| formula | symmetry | method | result | measured |
|---|---|---|---|---|
| UWO6 | Fm-3m | HSE06 | calculated smallest direct band-gap energy E$_g$,dir 3.36 eV | - |
| tetragonal TiSnO$_4$ | #109 | HSE06 | calculated smallest direct band-gap energy E$_g$,dir 3.44 eV | - |
| orthorhombic Na$_4$V$_2$O$_7$ | #19 | HSE06 | calculated smallest direct band-gap energy E$_g$,dir 5.38 eV | - |
| trigonal Pb$_2$(BO$_3$)I | #150 | HSE06+D3 | calculated smallest direct band-gap energy E$_g$,dir 4.03 eV; density 6.53 g/cm3; E$_{hull}$ (compound itself excluded from the hull) -17 meV per atom | - |
| orthorhombic Y$_3$AlO$_6$ | #36 | HSE06 | calculated smallest direct band-gap energy E$_g$,dir 6.21 eV | - |
| monoclinic TlSbO$_2$ | #11 | HSE06 | calculated smallest direct band-gap energy E$_g$,dir 3.29 eV | - |
| orthorhombic CsCuO | #63 | HSE06 | calculated smallest direct band-gap energy E$_g$,dir 2.22 eV | - |
| tetragonal Cs$_2$Zn$_3$S$_4$ | #132 | r2SCAN | calculated smallest direct band-gap energy E$_g$,dir 2.87 eV | - |
| tetragonal potassium chloropalladite | #123 | HSE06 | calculated smallest direct band-gap energy E$_g$,dir 3.12 eV | optical gap = 1.83 eV (single crystal, 8 K, optical absorption) |
| YTeI | Pmmn | HSE06 | calculated smallest direct band-gap energy E$_g$,dir 2.03 eV | - |
| tetragonal potassium yttrium tetrafluoride | #123 | HSE06 | calculated smallest direct band-gap energy E$_g$,dir 9.21 eV | - |
| orthorhombic tripotassium orthovanadate | #62 | HSE06 | calculated smallest direct band-gap energy E$_g$,dir 5.70 eV | - |